When a (101)-cut slab of manganese cobalt gallium carbide Mn2Co4Ga2C (ca. 8 Å thick, in the ordered crystal's own setting, outermost Co sites occupied by Ni) is calculated with PBEsol, the calculated Eg is 0.0 eV.
When the titanium zirconium oxide TiZrO (P3m1) is calculated with BEEF-vdW, the calculated Eg is 0.0 eV.
When SmCu2Sn2 (P4/nmm) is calculated with r2SCAN, the calculated Eg is 0.0 eV.
We ran r2SCAN+rVV10 on ordered In0.6Ga0.4As0.8Sb0.2(11-20) (R3m) (t_film = 4.2 Å) and found that its calculated Eg is 1.7 eV.
We ran HISS on the (100) surface of CsNaTe (P4/nmm) (10.5 Å film) and found that its calculated Eg is 2.7 eV.
We ran HSE06 on CoCu3Ni (Cm) (remark: doubtful: the cell isn't fully relaxed) and found that its calculated Eg is 0.0 eV.
When the (010) surface of LaRh2Zn5 (Immm) (7.5 Å film) is calculated with PBEsol+DMFT, the calculated Eg is 0.0 eV.
When Ge2Sb2SeTe4(010) (Cm) (t_film = 11.8 Å) is calculated with HSE06, the calculated Eg is 1.1 eV. Experimentally, Ge2Sb2SeTe4 (alloy, R-3m) has a band gap of 0.59 eV (film, FTIR reflectance and ellipsometry).
When ordered Zr0.75Ti0.25N(100) (I4/mmm) (t_film = 4.5 Å) is calculated with LDA, the calculated Eg is 0.0 eV.
We ran HSE06 on the (010) surface plane of magnesium silver indium selenide Mg2AgInSe4 (Cm) (t_film = 8.5 Å) and found that its calculated Eg is 2.2 eV.
We ran HSE06 on intermetallic Mg4Au2Sn(10-11) (R-3m) (t_film = 11.9 Å) and found that its calculated Eg is 0.0 eV.
We ran PBEsol+DMFT on the cesium nickel sulfide Cs2Ni3S4 (Fmmm) and found that its calculated Eg is 0.9 eV.